| compound | space group | functional | bulk modulus [GPa] | lab value |
|---|---|---|---|---|
| Ta-Ir-Ni compound TaIr2Ni | P4/mmm | PET-OMat-S (machine-learned potential) | 268 | - |
| Zr-Au compound Zr4Au | I4/mmm | EAM (force field) | 102 | - |
| TiAl3 | P63/mmc | DFT (PBEsol) | 110 | TiAl3 (I4/mmm): bulk modulus = 97 GPa (ultrasonic pulse echo) |
| Al3As2Sb | Imm2 | PET-OMat-S (machine-learned potential) | 60 | - |
| Pb4SnS2Te3 | Cm | SevenNet-0 (machine-learned potential) | 30 | - |
| LiAlGe | F-43m | DFT (LDA) | 65 | - |
| Li2TeI4Br2 | C2 | MACE-MPA-0+D3(BJ) (machine-learned potential) | 11 | - |
| Ta-Nb-Fe compound TaNbFe | Imma | DFT (PBEsol) | 224 | - |
| MgNiP | P-6m2 | SevenNet-0 (machine-learned potential) | 127 | - |
| Ta-Ag-Al compound TaAgAl | Imma | EAM (force field) | 132 | - |
| ordered Si0.5Ge0.5Se2O6 | P-1 | SevenNet-l3i5 (machine-learned potential) | 40 | - |
| yttrium scandium aluminum nitride (Y2Sc2AlN5) | Immm | PET-OMAD-S (machine-learned potential) | 181 | - |